Simulation summary

Within DFT (PBEsol), ZnGaAlO4 (Imma, no. 74) (biaxial ε_∥ = -0.5%, (001) plane) is found to have a cell parameter a of 5.746 Å, a b of 5.819 Å, a unit-cell parameter c of 8.290 Å, a theoretical density of 5.417 g/cc, a mean nearest-neighbour (NN) spacing of 1.936 Å and a shortest Ga–neighbor distance in the first coordination shell of 1.977 Å.
Within DFT-LDA, ordered Ge0.5Sn0.5TaC (P3m1, no. 156) (biaxial ε_∥ = +1%, (0001) plane) is found to have a cell parameter a of 3.392 Å, a unit-cell parameter c of 9.977 Å, a theoretical density of 9.644 g/cc, a mean nearest-neighbour (NN) spacing of 2.158 Å, a shortest C–neighbor distance in the first coordination shell of 2.028 Å and a longest C–neighbour distance in the first coordination sphere of 2.127 Å.
Within DFT (PBEsol), W2MoSi6 (C222, no. 21) (biaxial ε_∥ = +0.5%, (001) plane) is found to have a cell parameter a of 4.596 Å, a b of 7.970 Å, a unit-cell parameter c of 6.569 Å, a theoretical density of 8.725 g/cc, a mean nearest-neighbour (NN) spacing of 2.552 Å and a shortest W–neighbor distance in the first coordination shell of 2.568 Å.
Within DFT (PBEsol), Al8C3Sn3 (C2/m) (at 7.5 GPa) is found to have a cell parameter a of 21.17 Å, a b of 3.184 Å, a unit-cell parameter c of 6.953 Å, a theoretical density of 4.520 g/cc, a mean nearest-neighbour (NN) spacing of 2.110 Å and a shortest Sn–neighbor distance in the first coordination shell of 2.575 Å.
SrCoTl4 (Cmcm, no. 63) was studied in DFT (PBE), where its cell parameter a equals 4.653 Å, its b equals 18.00 Å and its unit-cell parameter c equals 7.586 Å.
Within DFT (PBE), ordered Mg0.5Cd0.25Zn0.25O (R3m, no. 160) is found to have a cell parameter a of 3.103 Å, a unit-cell parameter c of 30.89 Å, a theoretical density of 5.616 g/cc, a mean nearest-neighbour (NN) spacing of 2.174 Å, a shortest O–neighbor distance in the first coordination shell of 2.131 Å and a longest O–neighbour distance in the first coordination sphere of 2.360 Å.
Within rev-vdW-DF2, lead(II) bromide (Pnma, no. 62) (under uniaxial strain of +1% in the [100] direction) is found to have a cell parameter a of 7.615 Å, a b of 4.450 Å, a unit-cell parameter c of 12.97 Å, a theoretical density of 5.548 g/cc, a mean nearest-neighbour (NN) spacing of 3.056 Å and a shortest Pb–neighbor distance in the first coordination shell of 3.055 Å. In experiments on unstrained PbBr2 (lead chloride type, Pnma), the density is 6.6 g/cm³.
Within DFT (PBE), TaWN2 (Pmm2) (+1% biaxial strain in the (010) plane) is found to have a cell parameter a of 2.922 Å, a b of 2.901 Å, a unit-cell parameter c of 5.091 Å, a theoretical density of 15.11 g/cc, a mean nearest-neighbour (NN) spacing of 2.226 Å and a shortest Ta–neighbor distance in the first coordination shell of 2.231 Å.
Within DFT (PBE), LiErSe2 (R-3m, no. 166) is found to have a cell parameter a of 4.085 Å, a unit-cell parameter c of 19.17 Å, a theoretical density of 5.974 g/cc, a mean nearest-neighbour (NN) spacing of 2.843 Å, a shortest Er–neighbor distance in the first coordination shell of 2.859 Å and a longest Er–neighbour distance in the first coordination sphere of 2.859 Å.
YSc2Al3N6 (C2, no. 5) was studied in DFT (PBEsol), where its cell parameter a equals 5.404 Å, its b equals 9.188 Å, its unit-cell parameter c equals 5.389 Å, its theoretical density equals 4.572 g/cc, its mean nearest-neighbour (NN) spacing equals 2.076 Å and its β (conventional cell) equals 111.0 degrees.
Within DFT (PBE), LaCeBr6 (P-6) is found to have a cell parameter a of 8.191 Å, a unit-cell parameter c of 4.410 Å, a theoretical density of 4.915 g/cc, a mean nearest-neighbour (NN) spacing of 3.072 Å, a shortest La–neighbor distance in the first coordination shell of 3.081 Å and a longest La–neighbour distance in the first coordination sphere of 3.261 Å.
Zn4S3Se (P3m1) was studied in DFT (PBEsol), where its cell parameter a equals 3.832 Å, its unit-cell parameter c equals 12.56 Å, its theoretical density equals 4.538 g/cc and its mean nearest-neighbour (NN) spacing equals 2.331 Å.
Within DFT (PBE), AuCu2AsSe3S (Cm, no. 8) (under uniaxial strain of +3% in the [001] direction) is found to have a cell parameter a of 8.047 Å, a b of 7.921 Å, a unit-cell parameter c of 5.740 Å, a theoretical density of 6.063 g/cc, a mean nearest-neighbour (NN) spacing of 2.373 Å and a shortest S–neighbor distance in the first coordination shell of 2.270 Å.
Within DFT (PBEsol), α-bismuth triborate (C2, no. 5) (under uniaxial strain of -1.6% in the [001] direction) is found to have a cell parameter a of 7.069 Å, a unit-cell parameter c of 6.459 Å, a theoretical density of 4.927 g/cc, a mean nearest-neighbour (NN) spacing of 1.451 Å, a shortest Bi–neighbor distance in the first coordination shell of 2.132 Å and a longest Bi–neighbour distance in the first coordination sphere of 2.595 Å. As measured, BiB3O6 (monoclinic, C2) has a = 7.116, b = 4.993, c = 6.508 Å (crystal structure from earlier work, on the paper's own axes). As measured, unstrained BiB3O6 (C2) has a density of 4.9 g/cm³.
PtPdAu2 (P2/m) (+0.5% uniaxial strain along [001]) was studied in DFT (PBE), where its cell parameter a equals 4.958 Å, its b equals 2.860 Å, its unit-cell parameter c equals 4.989 Å, its theoretical density equals 17.35 g/cc, its mean nearest-neighbour (NN) spacing equals 2.859 Å and its shortest Pt–neighbor distance in the first coordination shell equals 2.859 Å.
Within DFT (PBEsol), Fe2CoNi (P4/mmm, no. 123) is found to have a cell parameter a of 2.873 Å, a unit-cell parameter c of 5.329 Å, a theoretical density of 8.656 g/cc and a mean nearest-neighbour (NN) spacing of 2.429 Å.